Simulation summary

compound; symmetry; system; theory; remark; result; experiment
Ba2S6SnW; Pmn21, orthorhombic; -; SevenNet-l3i5 (machine-learned potential); doubtful: it relaxed to a cell whose proportions differ from the given one's by over 8%; minimum optical phonon frequency ω_min at the Γ point (imaginary modes negative) 24.09 cm^-1; -
Gd2Mn2O7; C2/m, monoclinic; -; DFT-PBEsol; -; "electronic density of states near the Fermi level (within about 0.4 eV) 0.300 states/eV per atom; DOS spin polarization near EF 84.11 %; largest on-site spin moment 6.824 Bohr magnetons"; -
Cs2CaZn2S4; C2/m; -; DFT-HSE06; -; "shortest Zn–neighbor distance in the first coordination shell 2.286 angstrom; longest center-to-vertex distance in the Zn coordination polyhedron 2.443 angstrom"; -
CoRhZr4; I422, tetragonal; -; DFT-PBEsol; -; E_form -0.42 eV atom⁻¹; -
hexagonal Laves phase Co3GeMn2; -; -1% biaxial strain in the (11-20) plane; PET-OMat-S (machine-learned potential); -; V/N 12.4 Å^3/atom; -
CoGe2NiPd2; P-4m2, tetragonal; -; MACE-MPA-0 (machine-learned potential); -; "Voigt–Reuss–Hill shear modulus 38.68 GPa; aggregate Young's modulus Y (VRH) 107.1 GPa; elastic stiffness coefficient c11 178.1 GPa; elastic stiffness coefficient c12 152.8 GPa; elastic stiffness coefficient c13 121.4 GPa; elastic stiffness coefficient c33 250.0 GPa"; -
Al3PtY4; Pmm2, orthorhombic; -3% biaxial strain in the (010) plane; DFT-r2SCAN; -; computed band gap 0.00 eV; -
Ga2MnO8Sb; Cmmm, orthorhombic; -; DFT-r2SCAN; -; "a-axis lattice constant 6.325 angstrom; cell parameter along the b axis 6.462 angstrom; unit-cell edge length c 5.985 angstrom; density 6.029 g/cc; mean nearest-neighbour distance 1.904 angstrom; shortest O–neighbor distance in the first coordination shell 1.858 angstrom"; -
Nb2Pb; I4/mmm, tetragonal; -; DFT-r2SCAN; -; "density 10.95 g/cc; mean nearest-neighbour distance 2.919 angstrom; a-axis lattice constant 3.585 angstrom; unit-cell edge length c 9.279 angstrom; mean Pb-site bond distance (CN = 10) 3.015 angstrom"; -
O2Pu2Se; P-3m1, trigonal; -; DFT-PBEsol; -; minimum optical phonon frequency ω_min at the Γ point (imaginary modes negative) 80.61 cm^-1; -
ordered Cs0.5K1.5S; Ibam, orthorhombic; -; vdW-DF-C09; -; me* 0.34 m₀; -
MoTi2; C2/m, monoclinic; -; DFT-r2SCAN; -; E_form -0.10 eV atom⁻¹; -
B4Mn; Pnnm, orthorhombic; +2.25% uniaxial strain along [100]; DFT-r2SCAN; -; V/N 7.3 Å^3/atom; unstrained B4Mn (C2/m): volume 7.33 Å³/atom (diffraction)
CaMgRb2Sb2; P-4m2, tetragonal; -0.5% uniaxial strain along [001]; DFT-r2SCAN; -; me* 0.19 m₀; -
Mg3CdZn3O7; R3m; +1.2% biaxial strain in the (0001) plane; DFT-r2SCAN; -; V/N 12.6 Å^3/atom; -
As2CoRe; P63/mmc, hexagonal; -; PBEsol+DMFT; -; "maximum PM-phase persistent d-shell moment 0.119 Bohr magnetons; maximum equal-time d-shell moment 1.339 Bohr magnetons; ratio of the quasiparticle effective mass to the band mass 1.144"; -
CoPtPdNi5; P4/mmm; -; EAM (force field); -; V/N 11.8 Å^3/atom; -
LiZnSeH; R-3m; -; TASK; -; hole effective mass (harmonic mean over directions) 0.581 m₀; -
C2H12Ga2N2; P21/c, monoclinic; at 2 GPa; HSE06+D3(BJ); -; V/N 8.3 Å^3/atom; -
TiSnTaTe6; P3m1; -; HSE06+D3(BJ); -; computed band gap 0.00 eV; -
Au3Co3Mn2; Pmmm, orthorhombic; on the lattice of Mn2Pd3Au3; DFT-HSE06; doubtful: the cell isn't fully relaxed; computed band gap 0.00 eV; -
PbS2Te3Zn4; Cm, monoclinic; -; DFT-r2SCAN; doubtful; me* 0.60 m₀; -
AgCu3V6; Amm2, orthorhombic; +1% biaxial strain in the (100) plane; DFT-r2SCAN; -; "electronic density of states near the Fermi level (within about 0.2 eV) 0.775 states/eV per atom; E(ε) − E(0) 2.331 meV per atom; average in-plane stress (tensile positive) 2.838 GPa"; -
Sb4W5; I4/m, tetragonal; -; PET-OMAD-S (machine-learned potential); -; V/N 20.7 Å^3/atom; -